DFT results

2H-WSe2 [P63/mmc]; PBE+D3 (remark: without LO-TO splitting); top zone-centre optical mode: 306 1/cm [observed: highest zone-centre phonon = 310 cm⁻¹ (resonant Raman scattering)]
GdRh2Si2 [No. 139]; HSE06+D3; formation energy from the elements: -1.39 eV per atom
La2Zr2O7 [No. 227]; r2SCAN0; computed band-gap energy: 6.80 eV
LaB6 [No. 221]; RPBE; unit cell dimension a: 4.181 Å [observed: a = 4.153 Å (cubic, CsCl type)]